orthorhombic Sn2PbSiO8 in #35, same cell size and shape as Sn2GeSiO8
functional: HSE06 hybrid DFT
calculated band gap: 3.38 eV

PtCu3Al4 in P4/mmm
functional: HSE06 hybrid DFT
calculated band gap: 0.00 eV

cubic LuAl in #221, uniaxial [001] strain of -1.6%
functional: r2SCAN meta-GGA
calculated band gap: 0.00 eV

4H-Ge in P63/mmc
functional: HSE06 hybrid DFT
calculated band gap: 0.53 eV

trigonal TiPt2S2Se4 in #156
functional: LDA (VWN)
calculated band gap: 0.00 eV

rhombohedral Ba3V2O8 in #166, (0001) in-plane biaxial strain of -0.5%
functional: DD-r2SCANH
calculated band gap: 6.67 eV
measured: unstrained Ba3V2O8 (R-3m): band gap = 3.57 eV (powder, UV-vis diffuse reflectance)

tetragonal SrAlAgSn2 in #119
functional: MS0
calculated band gap: 0.00 eV

tetragonal AlP in #136, (100) in-plane biaxial strain of -3%
functional: evGW@r2SCAN
calculated band gap: 2.86 eV
measured: unstrained AlP (F-43m): band gap = 2.42 eV (298 K)

rhombohedral In4Ga3P2As5 in #160
functional: DFT-LDA
calculated band gap: 0.00 eV

rhombohedral Lu2N in #166, same cell size and shape as Sc2N
functional: HSE06 hybrid DFT
calculated band gap: 0.00 eV

alpha-SnS in Pnma
functional: HSEsol
calculated band gap: 1.33 eV
measured: band gap = 1.1 eV (herzenbergite, indirect)

Heusler FeCo2Ge, +2.4% strain along [110], no Poisson relaxation
functional: DFT-LDA
calculated band gap: 0.00 eV

tetragonal BeAg2TiSe4 in #82, P = 2 GPa
functional: PBEsol+DMFT
calculated band gap: 1.08 eV

MgInCu3Ag in R3m
functional: HSE06 hybrid DFT
calculated band gap: 0.00 eV

LT-ZrMo2O8, (001) in-plane biaxial strain of +0.8%
functional: r2SCAN+D3(BJ)-ATM
calculated band gap: 3.64 eV

rhombohedral ordered Zr0.5Ti0.5NiGe in #160
functional: r2SCAN+rVV10
calculated band gap: 0.77 eV

trigonal CaLa2Te3 in #164, strained +5.4% in shear between [0001] and [1-100]
functional: r2SCAN+SOC
calculated band gap: 0.00 eV

hexagonal Sr2NCl in #194, same cell size and shape as Ca2NCl
functional: DD-RSH-CAM
calculated band gap: 3.24 eV

monoclinic Cd3Zn3S2Te4 in #8
functional: GW (G0W0 from r2SCAN)
calculated band gap: 1.20 eV

trigonal CaCdO2 in #152, same cell size and shape as SrCdO2
functional: HSE06 hybrid DFT
calculated band gap: 2.63 eV
measured: unstrained Cd0.5Ca0.5O (alloy, Fm-3m): optical gap = 2.83 eV

triclinic KAgZnSeS in #2, same cell size and shape as KAgCdSeS
functional: SOGGA
calculated band gap: 1.83 eV

tetragonal CdZr in #129
functional: vdW-DF-cx
calculated band gap: 0.00 eV

Ta2W3Ru4 in P-3m1
functional: HISS
calculated band gap: 0.00 eV

orthorhombic Nb4VZn in #38
functional: HSE06 hybrid DFT
calculated band gap: 0.00 eV

monoclinic Sc6SiGe2Se3 in #12
functional: HSEsol
calculated band gap: 0.00 eV

trigonal ordered Hg0.5Zn0.5Se in #156
functional: HSE06 hybrid DFT
calculated band gap: 0.61 eV

tetragonal Sr4Sb2O in #107, (001) in-plane biaxial strain of -1.2%
functional: TM
calculated band gap: 0.97 eV

NbCuNi6 in Cmmm, at 8 GPa
functional: AM05
calculated band gap: 0.00 eV

rock-salt TaC, strained +0.75% in shear between [001] and [110]
functional: HSE06 hybrid DFT
calculated band gap: 0.00 eV

monoclinic MgV2O6 in #12
functional: SCAN0
calculated band gap: 5.03 eV

tetragonal ZnGa2GeN4 in #121, (001) in-plane biaxial strain of +1.5%
functional: r2SCAN meta-GGA
calculated band gap: 1.92 eV
measured: unstrained ZnGa2GeN4 (alloy, P63mc): band gap = 3.02 eV

rhombohedral CoNi2Ag in #166
functional: HSE06 hybrid DFT
calculated band gap: 0.00 eV